compound	space group	case	expt.	functional	remark	cell volume per atom [Å³/atom]
monoclinic cadmium mercury zinc sulfide Cd2Hg3ZnS6	Cm	at 4 GPa	-	Stillinger-Weber (force field)	-	23
tetragonal CuAgB2S4	I-4	-	-	HSE06	-	15
hexagonal V4C2SnPb	P-6m2	-	-	PBEsol	-	14
tetragonal intermetallic TiFe2In	P4/mmm	-	-	r²SCAN+rVV10	doubtful	15
tetragonal intermetallic Co3CuNi4	P4/mmm	-	-	PBEsol	-	10
orthorhombic Rb2Cu2STe	Amm2	+1.5% uniaxial strain along [010]	-	r2SCAN	-	35
M'-type LuTaO4	-	-	volume = 11.92 Å³/atom (diffraction)	r2SCAN	-	12
In6AsP5	P31m	-	-	r2SCAN	-	26